{"compound": "cubic ordered Ba0.75Sr0.25O", "space_group": "Pm-3m, #221", "method": "optB88-vdW", "calculated smallest direct gap [eV]": 2.191}
{"compound": "trigonal Al2CuS5Sn", "space_group": "P3m1, #156", "system": "pressurized to 4 GPa", "method": "rev-vdW-DF2", "volume per atom [Å^3/atom]": 17}
{"compound": "cubic platinum silicide", "space_group": "Pm-3m, #221", "method": "PET-OMat-S (machine-learned potential)", "volume per atom [Å^3/atom]": 15, "experiment": "PtSi (Pnma): volume 14.95 Å³/atom (diffraction)"}
{"compound": "cubic CCa3Se", "space_group": "Pm-3m, #221", "system": "cell parameters taken from Ca3CTe", "method": "PBEsol+D3(BJ)", "lowest optical-branch frequency at the BZ center (negative for an imaginary mode) [cm-1]": -41.72}
{"compound": "Cu2WS4", "system": "sheet, +1% biaxial strain in its plane", "method": "PET-OMat-S (machine-learned potential)", "ΔE vs. the undeformed cell [meV per atom]": 1.526, "average in-plane stress σ_2D (+ tensile, − compressive) [N/m]": 0.564}
{"compound": "trigonal ordered W0.75Mo0.25B2", "space_group": "P3m1, #156", "method": "PBE", "lattice parameter a [Å]": 3.017, "unit-cell parameter c [Å]": 14.04, "calculated density [g/cm3]": 11.02, "mean nearest-neighbour distance [Å]": 1.939}
{"compound": "Mn2SbSe5V", "system": "two-dimensional structure", "method": "MS2", "magnetic moment [μB per atom]": 1.3}
{"compound": "In2AsSb", "space_group": "P-4m2", "method": "PBE+D3", "volume per atom [Å^3/atom]": 32}
{"compound": "AgCuPdIn", "space_group": "F-43m", "method": "PET-MAD-S 1.6 (machine-learned potential)", "lowest optical-branch frequency at the BZ center (negative for an imaginary mode) [cm-1]": 116.0}
{"compound": "Pd4GeSi3", "space_group": "Pm", "system": "-1% uniaxial strain along [100]", "method": "PBE", "lattice parameter a [Å]": 5.631, "unit cell dimension b [Å]": 3.511, "unit-cell parameter c [Å]": 6.230, "calculated density [g/cm3]": 7.853, "mean nearest-neighbour distance [Å]": 2.463, "shortest bond length from Ge to its first coordination sphere [Å]": 2.526}
{"compound": "Cs2ClBr", "space_group": "P4/mmm", "system": "-1.5% biaxial strain in the (001) plane", "method": "PBEsol", "volume per atom [Å^3/atom]": 35}
{"compound": "antimony(III) sulfide", "system": "two-dimensional structure, isotropic in-plane strain of -1%", "method": "LDA", "calculated smallest direct gap [eV]": 0.969}
{"compound": "CdO", "space_group": "Fm-3m", "method": "WC", "remark": "doubtful", "mean density of states in a window of roughly ±0.2 eV centred on E_F [states/eV per atom]": 0.043}
{"compound": "aluminum antimonide", "method": "HSE06+SOC", "calculated band-gap energy [eV]": 1.6, "experiment": "band gap 1.63 eV (300 K, bulk)"}
{"compound": "orthorhombic AgAuHg2", "space_group": "Pmm2, #25", "system": "(001) biaxial strain, ε = -2.25%", "method": "r2SCAN", "remark": "doubtful: it includes the strain energy of another functional's geometry", "ΔE vs. the undeformed cell [meV per atom]": 9.873}
{"compound": "tetragonal ordered Ga0.5Al0.5P", "space_group": "P-4m2, #115", "method": "LDA", "volume per atom [Å^3/atom]": 20}